With r²SCAN+D3(BJ), we obtain for the (100) surface of Cu3Se2 [P-421m] (12.5 Å film) a density of states within about 0.2 eV of the Fermi energy of 0.669 states/eV per atom.
Measurements on BP (F-43m) find a volume of 11.68 Å³/atom (diffraction). Calculations on wurtzite boron monophosphide with DFT-PBEsol yield an atomic volume of 12 Å³/atom.
Calculations on the (010) surface plane of ScYLa2O6 [Cm, no. 8] (5.6 Å slab) with DFT-HSE06 yield an ionization energy of 4.6 eV.
In experiments on bulk RuP4 (h, triclinic, P-1), the band gap is 0.64 eV (powder, 400 to 550 K, thermal gap, twice the resistivity activation energy, resistivity vs temperature). With DFT-r2SCAN, we obtain for the (001) surface plane of β-ruthenium tetraphosphide (11.6 Å slab) a calculated VBM–CBM gap of 0.4 eV.
Calculations on BaSeS [Cc, no. 9] with DFT (LDA) yield a ΔE_mix vs. C2/c BaS2 and C2/c BaSe2 of 18.36 meV/atom.
Calculations on the (010) surface plane of WNb2CN2 [Amm2, no. 38] (5.9 Å slab) with DFT-PBEsol yield a surface energy of 3.1 J m⁻².
With DFT-PBE, we obtain for Ti3Rh5 [Pbam] (remark: doubtful: the average over energy may be far from the value at the Fermi level itself, and can even change the other way) a density of states within about 0.4 eV of the Fermi energy of 0.541 states/eV per atom.
With DFT-PBE, we obtain for the (001) surface plane of MnP-type chromium monophosphide (5.9 Å slab) an avg. NN distance r_NN of 2.293 Å, a z_max − z_min of the slab's atomic positions of 5.316 Å and a shortest interatomic contact of 2.259 Å.
With DFT-PBEsol, we obtain for InGaN2 [Cm] a conduction-band effective mass of 0.06 m_0.
Calculations on the (010) surface plane of TiHfC [Cmmm, no. 65] (3.8 Å slab) with DFT-PBEsol yield a surface energy of 2.7 J m⁻².
With DFT (LDA), we obtain for a Ge dopant on an Al site (site 1 of 2) in AlGaInAs3 [P1, no. 1] (1 of 4 replaced) (remark: doubtful: it includes the strain energy of another functional's geometry) a substitution energy of 1.5 eV.
With DFT-PBE, we obtain for NaLiGe2Ta2O10 [C2] an atomic volume of 13 Å³/atom.
Calculations on a B dopant on a Si site (site 1 of 5) in Ge7Si5 [P3m1, no. 156] (1 of 15 replaced) with DFT-r2SCAN yield a calculated largest gap near E_F of 0.667 eV and a calculated E_gap (HOMO-LUMO) of 0.000 eV.
With DFT-PBE, we obtain for a neutral Cu-on-Te antisite in CuTe2 [Pa-3] (24-atom cell) a mean outward relaxation of the nearest neighbours around the defect of 0.056 Å and a maximum host-atom displacement Δr_max of 1.005 Å.
With revPBE, we obtain for eta-Sn4Au [Ccce, no. 68] a density of states within about 0.4 eV of the Fermi energy of 0.403 states/eV per atom.
Calculations on a Mn dopant on a Cu site (site 2 of 2) in CdCu2SiSe4 [I-4, no. 82] (Mn doping level: 12.5%) with DFT-PBEsol yield a total magnetization of the cell of 4.091 Bohr magnetons and a highest spin magnetic moment among all atomic sites of 3.736 Bohr magnetons.